Computed values

According to DFT-PBE, ScAuSi [P-6m2] has a volume per atom of 17.9 Å3/atom. Measurements on ScAuSi (P-6m2) find a volume of 17.42 Å³/atom (diffraction).